Simulation summary

- FeAuB8 (C2/m): PET-OMat-S (machine-learned potential) (remark: without LO-TO splitting) ω_max(Γ) 1077 cm-1
- PdTe2 (P-3m1), +3.6% biaxial strain in the (0001) plane: CHGNet 0.3.0 (machine-learned potential) (remark: without LO-TO splitting) ω_max(Γ) 117 cm-1
- Hf3N4 (I-43d): PBEsol (remark: without LO-TO splitting) ω_max(Γ) 797 cm-1
- WS2, two-dimensional crystal, -1% biaxial strain in its plane: PBE (remark: without LO-TO splitting) ω_max(Γ) 431 cm-1
- NbN (Fm-3m): PBEsol (remark: without LO-TO splitting) ω_max(Γ) 405 cm-1
- Sb2CoFeO6 (R3): PET-OMat-S (machine-learned potential) (remark: without LO-TO splitting) ω_max(Γ) 638 cm-1
- ScYN2 (P4/mmm): PBEsol (remark: without LO-TO splitting) ω_max(Γ) 527 cm-1
- TaWC2 (P4/mmm), -1.2% biaxial strain in the (001) plane: SevenNet-l3i5 (machine-learned potential) (remark: without LO-TO splitting) ω_max(Γ) 490 cm-1
- Ag5CuSn2 (Pm): PET-MAD-S 1.6 (machine-learned potential) (remark: without LO-TO splitting) ω_max(Γ) 162 cm-1
- ScInAlN3 (P3m1), on the lattice of ScGaAlN3: PBEsol (remark: without LO-TO splitting) ω_max(Γ) 746 cm-1
- Os2FeSn (Fm-3m): PET-OMat-S (machine-learned potential) (remark: without LO-TO splitting) ω_max(Γ) 204 cm-1
- cubic SrTiO3 (Pm-3m), on the lattice of BaTiO3: PBEsol (remark: without LO-TO splitting) ω_max(Γ) 476 cm-1; vs observed: unstrained SrTiO3 (cubic perovskite, Pm-3m): highest zone-centre phonon = 546 cm⁻¹ (earlier experimental reports)